According to GGA-PBEsol, Ag₂Sb₂MnSe₆ (C2, monoclinic) (C2 order with 44% unlike pairs) has a volume of 22.8 Å³/atom. According to rev-vdW-DF2, the neodymium telluride NdTe₃ (Cmcm, orthorhombic) has a volume of 30.9 Å³/atom. Experiment gives NdTe3 (Ama2) a volume of 30.64 Å³/atom (diffraction). At the HSE level, the cesium potassium manganese sulfide CsK₂MnS₄ (I4̄2m, tetragonal) shows a volume of 33.2 Å³/atom. According to PET-MAD-S 1.6 (machine-learned potential), BaSn2Te3 (P-3m1) has a volume of 36.2 Å³/atom. At the GGA-PBEsol level, the strontium copper oxide Sr₂Cu₂O₅ (Pbam, orthorhombic) (-1% uniaxial strain along [001]) shows a volume of 12.1 Å³/atom. At the PET-MAD-S 1.6 (machine-learned potential) level, the barium tin oxide Ba₆SnO₈ (Fm3̄m, cubic) (+1.5% biaxial strain in the (001) plane) shows a volume of 21.2 Å³/atom. According to HSE, chalcopyrite CdSiP₂ (+0.75% biaxial strain in the (001) plane) has a volume of 21.4 Å³/atom. At the HSE level, NbCr3Al2C2 (P3m1) shows a volume of 11.6 Å³/atom.